First-principles data

r2SCAN meta-GGA gives Mg<sub>2</sub>PtSi (P6<sub>3</sub>/mmc) a net spin moment of 0.00 μB per atom.
DFT (PBE) gives NdPdSn (P-62m) a formation enthalpy of -0.90 eV/atom.
r2SCAN+rVV10 predicts that AgSbI<sub>6</sub> (P-31c) has a net spin moment of 0.00 μB per atom.
r2SCAN+rVV10 gives potassium carbodiimide (C2/m) a B<sub>0</sub> of 37 GPa.
r2SCAN+U predicts that Cu3VO4 (I-42m) has a mean atomic volume of 11.5 Å3/atom.
DFT (PBE) gives TbRuGe (Pnma) (remark: 4f moments left out) a net spin moment of 0.00 μB per atom.
an optimally tuned hybrid (PBE-based) gives SrAlSiN3 (Cc) a tuned percentage of short-range HF exchange of 24.9 % and a spread of the Wannier function used for tuning of 1.71 Å².
DFT (PBE) gives ordered Cs<sub>0.5</sub>Rb<sub>0.5</sub>Cl (Fm-3m) a mean atomic volume of 34.9 Å3/atom.
r2SCAN+rVV10 gives GaAsO<sub>3</sub> (P6<sub>3</sub>22) a net spin moment of 0.00 μB per atom.
r2SCAN+D4 gives patronite vanadium tetrasulfide (C2/c) a mean atomic volume of 21.3 Å3/atom. In experiments on it, the volume is 20.99 Å³/atom (diffraction).
r2SCAN meta-GGA predicts that a MoReB(311) slab (Fmmm) has a WF of 4.88 eV.
r2SCAN+U gives Ni<sub>4</sub>AlO<sub>8</sub> (P-1) a largest local moment of 1.73 μB, a magnetization of 0.27 T and a ferromagnetic stabilization energy relative to the lowest competing magnetic order of 3 meV per magnetic atom.